First-principles data

Formula; Space group; Case; Method; Remark; Result; observed
Fe4PtNi3; #123; zinc at the nickel position (site 1 of 3), 1 out of 12; DFT-PBEsol; -; energy of substitution 0.1 eV; -
Ca4Pt3; #166; -; DFT-PBEsol; -; atomic volume 23 Å3/atom; -
Sc2BiO2; I4/mmm; -; MACE-MPA-0 (machine-learned potential); -; atomic volume 17 Å3/atom; -
NiCu4; #87; (110) face, 7.9 Å slab; r2SCAN+rVV10; -; E_surf 2.3 J/m^2; -
ScHfPt4Al2; P-6m2; Zr substituting for Hf, 1 in 4; DFT-r2SCAN; -; "a 4.242 angstrom; unit-cell parameter c 8.714 angstrom; average bond length at the dopant site (8 nearest neighbors) 2.854 angstrom; atomic volume change ΔΩ/Ω0 0.219 %"; -
InMnF3; Ama2; (100) surface, 4.1 Å film; HSEsol; not the ground state; net magnetization 1.0 μB per atom; -
GaAl2PSb2; #8; silicon at the phosphorus position, 1 out of 6; PET-MAD-S 1.6 (machine-learned potential); -; energy of substitution 1.5 eV; -
AgAu3In8; P422; -; DFT-HSE06; doubtful; density of states N(E) averaged over approximately EF ± 0.4 eV 0.295 states/eV per atom; -
Zr5CoSb3; #193; -; DFT (LDA); -; density of states N(E) averaged over approximately EF ± 0.4 eV 0.734 states/eV per atom; -
NaLiBe2P2; P-3m1; neutral Li vacancy, 54-atom cell, from the pure elements; PET-MAD-S 1.6 (machine-learned potential); -; formation energy 1.9 eV; -
Nb6CN2; -; (10-10)-oriented film, film thickness ~9 Å, plane indexed on the ordered lattice, W replacing the outermost Nb atoms; DFT-PBEsol; -; density of states N(E) averaged over approximately EF ± 0.2 eV 0.658 states/eV per atom; -
K2NiF4-type Sr2TiO4; -; (100) face, 7.7 Å slab; MS-B86bl; -; electron affinity χ 1.4 eV; -
VRu4Ge3; #139; (100) face, 10.6 Å slab; DFT-r2SCAN; doubtful; density of states N(E) averaged over approximately EF ± 0.2 eV 0.327 states/eV per atom; -
ScZr5N6; #12; (010) face, 4.8 Å slab; HISS; doubtful: it includes the strain energy of another functional's geometry; E_surf 3.4 J/m^2; -
ScTiO; #129; tin at the titanium position, 1 out of 8; PBEsol+U; -; density of states N(E) averaged over approximately EF ± 0.4 eV 0.651 states/eV per atom; -
InVO4; #88; -; DFT-PBEsol; -; atomic volume 11 Å3/atom; InVO4 (Cmcm): volume = 13.53 Å³/atom (diffraction)